Computed values

## Co in Fm-3m
WC results
average DOS within approximately ±0.2 eV of the Fermi level: 1.145 states/eV per atom
average band velocity magnitude at E_F: 3.748 10⁵ m/s
electron spin polarization in an energy window around E_F: -73.24 %
maximum atom-resolved spin moment: 1.669 μ_B
measured: Co (cubic close-packed (fcc), nanocrystalline, Fm-3m): ordered moment 1.8 μB (film, 21.6 nm, for Co, 300 K, SQUID magnetometry)

## 3C-Ag, (001) face, 4.0 Å film
r2SCAN meta-GGA results
average DOS within approximately ±0.2 eV of the Fermi level: 0.302 states/eV per atom

## Ti2S2Se in P-3m1, no. 164
DFT-LDA results
calculated E_gap: 0.00 eV

## CuPt-ordered AlGaAs2, (11-20) face, 10.2 Å film
HSE06@PBE results
calculated minimum direct energy gap: 1.661 eV

## chalcopyrite ZnGeAs2, (110) face, 10.2 Å film
r2SCAN meta-GGA results
CBM depth below vacuum: 4.59 eV
measured: ZnGeAs2 (chalcopyrite, I-42d): electron affinity 4.2 eV

## SiGe5C2 in P-42m, no. 111
PET-OMat-S (machine-learned potential) results
volume per atom: 17.1 Å3/atom

## HfZrNb2W2 in Pmma, no. 51
LAK results
remark: doubtful
average DOS within approximately ±0.4 eV of the Fermi level: 0.812 states/eV per atom

## HgSnCO in R3m, no. 160, (11-20) face, 10.9 Å film
DFT (PBE) results
⟨d_NN⟩: 2.056 angstrom
film thickness (nucleus to nucleus): 10.20 angstrom
min. internuclear distance: 1.950 angstrom

## Al4P3Sb in R3m, no. 160, neutral antisite Al on the P sublattice (Al_P) (site 2 of 3), 32-atom cell
DFT (PBEsol) results
remark: doubtful: the moment doesn't fit the electron count, so bands are partly filled on this k-mesh
total spin moment m_s of the cell: 1.084 μ_B
maximum atom-resolved spin moment: 0.096 μ_B

## polar orthorhombic HfO2 in Pca21, no. 29, (100) face, 5.2 Å film
r2SCAN meta-GGA results
remark: doubtful: the cells may differ in a second way, such as a distortion that only some of them made, so their differences needn't come from the stated change
calculated minimum direct energy gap: 4.545 eV
measured: bulk HfO2 (monoclinic, P21/c): smallest direct gap 5.61 eV (powder, 300 K, diffuse reflectance)

## Sb2S3, nanosheet
r2SCAN meta-GGA results
CBM depth below vacuum: 4.02 eV

## KLiIBr in Cm, no. 8
DFT (PBEsol) results
theoretical density: 3.478 g/cm^3
⟨d_NN⟩: 2.997 angstrom
mean separation ⟨d⟩ between potassium and its 6 closest neighbors: 3.317 angstrom

## CuSn3O4 in I4mm, no. 107
DFT-LDA results
volume per atom: 16.3 Å3/atom

## Bi3SbTe6 in R3m, no. 160, Hf incorporated on the Bi sublattice (Hf_Bi) (site 2 of 3), 1 in 12
rev-vdW-DF2 results
remark: doubtful: it includes the strain energy of another functional's geometry
substitution energy: -0.94 eV

## rutile (TiO2), (001) face, 4.4 Å film
PBE+U results
calculated E_gap: 1.86 eV
measured: bulk TiO2 (rutile, P42/mnm): band gap 3.0 eV (direct)

## polar orthorhombic ZrO2, (100) face, 5.3 Å film
HSE06@PBE results
CBM depth below vacuum: 2.89 eV
measured: ZrO2 (phase not stated): electron affinity 2.07 eV

## In2AlGaSe2Te2 in Pm, no. 6
PET-OMat-S+D3(BJ) (machine-learned potential) results
formation energy from the elements: -0.39 eV per atom

## Ge3Si3N8 in R3, no. 146, neutral N vacancy defect (Vac_N) (next to 2 Ge and 1 Si), 28-atom cell
DFT (PBEsol) results
remark: doubtful: the moment doesn't fit the electron count, so bands are partly filled on this k-mesh
total spin moment m_s of the cell: 0.850 μ_B
maximum atom-resolved spin moment: 0.152 μ_B

## Fe3N in P6322, neutral C interstitial, 24-atom cell, N-rich
optB88-vdW results
remark: doubtful: it includes the strain energy of another functional's geometry
ΔE_f: 0.62 eV

## ScAu2 in I4/mmm, no. 139, (001) face, 8.8 Å film
r2SCAN meta-GGA results
average DOS within approximately ±0.2 eV of the Fermi level: 0.836 states/eV per atom

## Pb7S6Se in C2/m, no. 12
DFT (PBEsol) results
calculated width of the largest electronic gap close to E_F: 0.377 eV
calculated HOMO-LUMO gap: 0.377 eV

## HfSn2GeO8 in P2/m, no. 10
DFT (PBE) results
calculated E_gap: 0.98 eV

## HfTiNbN3 in I4mm, no. 107
MACE-MPA-0 (machine-learned potential) results
formation energy from the elements: -1.52 eV per atom

## BaSrAl7Ge in P4mm, no. 99, neutral O interstitial (O_i), 30-atom cell, from the pure elements
MACE-MPA-0 (machine-learned potential) results
ΔE_f: -4.51 eV

## Hf3GeO8 in C2/m, no. 12
DFT (PBE) results
lattice constant a: 9.511 angstrom
unit-cell edge length b: 6.351 angstrom
lattice constant c: 4.803 angstrom
theoretical density: 8.426 g/cm^3
⟨d_NN⟩: 2.000 angstrom
β (conventional cell): 90.17 deg

## Ba2CaHf2ZrO9 in Amm2, no. 38
DFT (PBE) results
CBM effective mass: 0.58 m_0

## Ti2GaAl in Pmmm, no. 47, (110) face, 9.3 Å film
RPBE results
average DOS within approximately ±0.2 eV of the Fermi level: 1.122 states/eV per atom

## L10 NiZn in P4/mmm, (110) surface, 9.6 Å film
DFT-LDA results
surface formation energy: 2.13 J m⁻²

## MoSeTe in Pnma, no. 62, nanosheet, 3 layers
rVV10 results
CBM depth below vacuum: 4.11 eV

## Na3PN2O6 in Imm2, no. 44, (010) face, 10.5 Å film
revPBE results
CBM depth below vacuum: 2.56 eV

## TiMo3CN3 in P3m1, no. 156
MACE-MPA-0 (machine-learned potential) results
K_0: 347 GPa

## ZrMoN2 in P-6m2, no. 187, (11-20) face, 6.0 Å film
PET-OMAD-S (machine-learned potential) results
surface formation energy: 1.85 J m⁻²